Task: estimate the PBEsol result for L21 GdPd2In.
Answer: average volume per atom 19.0 A^3/atom
When it is measured, the volume is 19.27 Å³/atom (diffraction).

Q: What does PBEsol give for CaAl2Si2-type BaCd2As2 (P-3m1) (at 1 GPa) (remark: without LO-TO splitting)?
A: The highest-frequency Γ mode without LO–TO splitting is 171 cm⁻¹.

Q: What does PET-OMat-S (machine-learned potential) give for ZrTiPdPtSi2 (I212121, orthorhombic)?
A: The average volume per atom is 18.0 A^3/atom.

Task: estimate the BLYP result for IrPd3Cu4 (P4/mmm, tetragonal) (keeping the IrPd3Zn4 lattice).
Answer: D(E) averaged from about 0.2 eV below to about 0.2 eV above EF 1.181 states/eV per atom

Q: What does r2SCAN give for barium azide (BaN6) (P21/m, monoclinic) (remark: doubtful: two programs disagree under PBEsol)?
A: The heat of formation is -0.24 eV atom⁻¹.
When it is measured, the formation enthalpy is -5.3 kcal/mol.

Q: What does HSE06 give for SrCo2As2 (I4/mmm, tetragonal) (remark: doubtful: it relaxed to a cell whose proportions differ from the given one's by over 8%)?
A: The magnetic moment per atom is 0.41 μ_B/atom.

Task: estimate the PBEsol result for Pb3Sn3S2Se4 (P-3m1, trigonal).
Answer: average volume per atom 26.4 A^3/atom

Task: estimate the r²SCAN+rVV10+SOC result for PbAs2S4 (R-3m, rhombohedral).
Answer: heat of formation -0.22 eV atom⁻¹